Task: estimate the HSE06 hybrid DFT result for Pb3ZnSe2Te2 (R-3m) (on the lattice of Pb3CdSe2Te2).
Answer: mean nearest-neighbour distance 3.073 Å and average Zn-site bond length (6 nearest neighbors) 2.874 Å

Q: What does PET-MAD-S 1.6 (machine-learned potential) give for Pt2In2Sn (P-3m1)?
A: The V/N is 20.6 A^3/atom.

Q: What does DFT (PBEsol) give for Ni2AuIn (P4/mmm)?
A: The Hill-averaged shear modulus G_H is 67.32 GPa, the E_Hill is 178.5 GPa, the elastic stiffness constant C11 is 250.9 GPa, the elastic stiffness constant C12 is 119.1 GPa, the elastic stiffness constant C13 is 146.8 GPa and the elastic stiffness constant C33 is 209.2 GPa.

Task: estimate the DFT (PBEsol) result for ordered Ba0.5Sr0.25Ca0.25Se (Cmmm).
Answer: incompressibility 44 GPa

Q: What does HSE06 hybrid DFT give for Ti2HfMo2 (R-3m) (keeping the Ti2TaMo2 lattice)?
A: The mean density of states in a window of roughly ±0.2 eV centred on E_F is 0.714 states/eV per atom.

Task: estimate the SevenNet-0 (machine-learned potential) result for CsGeO6I (P312).
Answer: elastic stiffness constant C44 9.58 GPa, polycrystalline Poisson's ratio ν (Hill average) 0.288, longitudinal sound velocity v_l (polycrystalline) 3.871 km/s, aggregate shear-wave velocity V_S 2.111 km/s and Debye temperature derived from elastic moduli 270.2 K

Q: What does r2SCAN meta-GGA give for Sn2GeC5 (P3m1)?
A: The V/N is 12.6 A^3/atom.

Q: What does HSE06 hybrid DFT give for Ta2NbIr (Fm-3m)?
A: The wavenumber of the lowest-lying optical phonon at the Brillouin zone centre (negative if imaginary) is 147.3 cm^-1.

Q: What does AM05 give for Cu2Ag (P4/nmm) (keeping the Cu2Sn lattice)?
A: The mean density of states in a window of roughly ±0.2 eV centred on E_F is 0.278 states/eV per atom.

Q: What does SCAN+rVV10 give for Sc3OsRuAu (I4/mmm)?
A: The mean density of states in a window of roughly ±0.4 eV centred on E_F is 0.395 states/eV per atom and the energy relative to the composition-weighted average of Sc3Ru2Au and Sc3Os2Au in their P4/mmm forms is -4.033 meV atom⁻¹.

Task: estimate the PET-OMAD-S (machine-learned potential) result for In2Sn2BiSb (P-4m2) (remark: doubtful: the cell and its end members may not have kept one structure).
Answer: energy relative to the composition-weighted average of InSnBi and InSnSb in their F-43m forms -4.371 meV atom⁻¹

Q: What does DFT (PBEsol) give for LuGe2TaO8 (I-4)?
A: The incompressibility is 219 GPa.

Task: estimate the r2SCAN meta-GGA result for Ag2Au3Zn (P4/mmm).
Answer: density 14.37 g/cm³, mean nearest-neighbour distance 2.815 Å, length of lattice vector a 2.908 Å, unit-cell parameter c 11.91 Å and average Au-site bond length (first coordination sphere) 2.912 Å

Q: What does HISS give for TiPt5 (Cmmm)?
A: The mean density of states in a window of roughly ±0.2 eV centred on E_F is 0.552 states/eV per atom.

Task: estimate the r2SCAN meta-GGA result for TiS (P-62m) (remark: without LO-TO splitting).
Answer: highest phonon wavenumber at q = 0 (without LO–TO splitting) 441 cm^-1

Q: What does r2SCAN meta-GGA give for Ru3Zn2Si (Cmmm) (on the lattice of Ru3Al2Si)?
A: The mean density of states in a window of roughly ±0.2 eV centred on E_F is 0.957 states/eV per atom.

Task: estimate the r2SCAN+rVV10 result for W4SeTe7 (Cm) (+1.6% uniaxial strain along [001], other dimensions held).
Answer: wavenumber of the lowest-lying optical phonon at the Brillouin zone centre (negative if imaginary) 20.47 cm^-1

Task: estimate the revM11 result for MgCd2Se3 (P3m1).
Answer: calculated E_g 6.25 eV

Q: What does DFT (PBEsol) give for LaZrC (Pmmn)?
A: The incompressibility is 50 GPa.

Task: estimate the DFT (PBEsol) result for ZnInAlTe4 (I-4).
Answer: effective mass of electrons 0.29 mₑ

Q: What does vdW-DF-C09 give for Ru2Al3 (I4/mmm) (+3.38% shear strain between [100] and [001])?
A: The mean density of states in a window of roughly ±0.2 eV centred on E_F is 0.285 states/eV per atom, the elastic strain energy is 5.798 meV atom⁻¹ and the shear stress component is 3.960 GPa.

Task: estimate the DFT (PBEsol) result for O3-NaCoO2 (-2% equibiaxial strain in (0001)).
Answer: wavenumber of the lowest-lying optical phonon at the Brillouin zone centre (negative if imaginary) 200.4 cm^-1, Tr(κ_L)/3 at 300 K 39.96 W/(m·K), κ_ph(300 K) perpendicular to the c axis 52.72 W/(m·K), lattice thermal conductivity parallel to c (300 K) 14.44 W/(m·K) and Tr(κ_L)/3 at 300 K with zero isotopic mass variance 39.98 W/(m·K)
In the lab, unstrained NaCoO2 (R-3m) shows a thermal conductivity of 37 W/(m K) (in the basal plane, 300 K).

Task: estimate the HSE06 hybrid DFT result for ordered Hg0.25Zn0.75Se0.75Te0.25 (Pmm2).
Answer: wavenumber of the lowest-lying optical phonon at the Brillouin zone centre (negative if imaginary) 32.22 cm^-1

Q: What does DFT (PBEsol) give for Au3AgZn4 (R-3m) (20 GPa)?
A: The mean density of states in a window of roughly ±0.2 eV centred on E_F is 0.222 states/eV per atom.

Q: What does PBEsol+SOC give for TiNbV4 (F-43m)?
A: The mean density of states in a window of roughly ±0.2 eV centred on E_F is 1.902 states/eV per atom.

Task: estimate the MACE-MPA-0 (machine-learned potential) result for CaTiZnGa (F-43m) (remark: without LO-TO splitting).
Answer: highest phonon wavenumber at q = 0 (without LO–TO splitting) 235 cm^-1

Q: What does PBE0 give for CaBeZn2O4 (I-42m)?
A: The wavenumber of the lowest-lying optical phonon at the Brillouin zone centre (negative if imaginary) is 157.9 cm^-1.

Task: estimate the r2SCAN+SOC result for Ta2Co (I4/mcm) (+2% equibiaxial strain in (110)) (remark: doubtful: the average over energy may be far from the value at the Fermi level itself, and can even change the other way).
Answer: mean density of states in a window of roughly ±0.2 eV centred on E_F 0.857 states/eV per atom

Q: What does DFT-LDA give for ordered MgSn0.5Si0.5As2 (I-4)?
A: The V/N is 24.8 A^3/atom.

Q: What does r2SCAN meta-GGA give for ordered Mg0.25Hg0.25Zn0.5Te (P3m1) (-3% equibiaxial strain in (0001))?
A: The wavenumber of the lowest-lying optical phonon at the Brillouin zone centre (negative if imaginary) is 22.48 cm^-1.

Task: estimate the DFT (PBEsol) result for RbRhSe2 (R-3m).
Answer: hole effective mass m_h* harmonically averaged over directions 1.020 mₑ, Hill-averaged shear modulus G_H 31.07 GPa, E_Hill 79.19 GPa, elastic stiffness constant C11 124.8 GPa and elastic stiffness constant C12 38.34 GPa

Q: What does MACE-MPA-0 (machine-learned potential) give for EuAg5 (F-43m)?
A: The wavenumber of the lowest-lying optical phonon at the Brillouin zone centre (negative if imaginary) is 42.92 cm^-1.